DFT results

Formula; Symmetry; System; Functional; Remark; Result; experimental value
Ba2LaTaO6; R-3; Se dopant on an O site, site fraction 1/18; HSE06; -; substitution energy E_sub 3.26 eV; -
ordered W0.75Mo0.25; Fm-3m; neutral W vacancy defect (next to 4 Mo and 4 W), cell size N_atoms = 32; PBEsol; doubtful; D(E) averaged from about 0.4 eV below to about 0.4 eV above E_F 0.503 states/eV per atom; -
Ta3Si; P1; -; PBEsol; doubtful: it relaxed to a cell whose proportions differ from the given one's by over 8%; D(E) averaged from about 0.4 eV below to about 0.4 eV above E_F 0.667 states/eV per atom; -
ordered Cd0.5Hg0.125Zn0.375Se; P3m1; neutral Zn-on-Cd antisite (site 1 of 4), cell size N_atoms = 48; HSE06; -; "theoretical largest eigenvalue gap in the neighborhood of the Fermi level 1.143 eV; theoretical E_LUMO − E_HOMO 1.143 eV"; -
scheelite-type CaMoO4; I41/a; Ti substituting for Mo, 1 in 8; DD-r2SCANH; doubtful: the run may have ended in a false, metastable or unconverged electronic or spin state; "theoretical largest eigenvalue gap in the neighborhood of the Fermi level 3.154 eV; theoretical E_LUMO − E_HOMO 0.000 eV; largest local spin magnetic moment μ_spin 0.462 μB"; undoped CaMoO4 (I41/a): band gap 4.76 eV (single crystal, optical absorption edge)
Zr2NiCu; P2_1/m; (010) surface, d_slab = 8.3 Å; HSEsol+SOC; -; theoretical energy gap 0.00 eV; -
Ba2AuAs; Fm-3m; -; optB88-vdW; -; volume 32.7 A^3/atom; -
HfCu2In; -; (110)-oriented film, ~9 Å thick, outermost Cu replaced by Ni; PBEsol; -; "average nearest-neighbor distance 2.618 Å; thickness d from the bottommost to the topmost atom 6.949 Å; distance from a substituted site to the nearest host atom in the film 2.547 Å"; -
Ca2Nb3O8; C2/m; -; r²SCAN; -; "unit-cell parameter a 11.69 Å; b-axis length 6.126 Å; unit-cell parameter c 5.189 Å"; -
V6WGe; Amm2; neutral V vacancy (site 1 of 4), 32-atom cell; BEEF-vdW; -; D(E) averaged from about 0.4 eV below to about 0.4 eV above E_F 1.020 states/eV per atom; -
CaPd6Bi; P4/mmm; Ti dopant on a Ca site, site fraction 1/4; LDA; -; D(E) averaged from about 0.4 eV below to about 0.4 eV above E_F 0.510 states/eV per atom; -
TaIr5; Cmmm; (100) surface, d_slab = 5.8 Å; HSE06; -; WF 5.10 eV; -